Computed values

| Crystal | Space group | Functional | Result | observed |
|---|---|---|---|---|
| Al2Ga4As3P3 | P1 | MACE-MPA-0 (machine-learned potential) | atomic volume 22 Å^3/atom | - |
| W3MoS8 | Cm | DFT (LDA) | calculated minimum vertical band gap 1.064 eV | Mo0.25W0.75S2 (alloy, P63/mmc): band gap = 2.27 eV (1 layer, 300 K, scanning tunnelling spectroscopy) |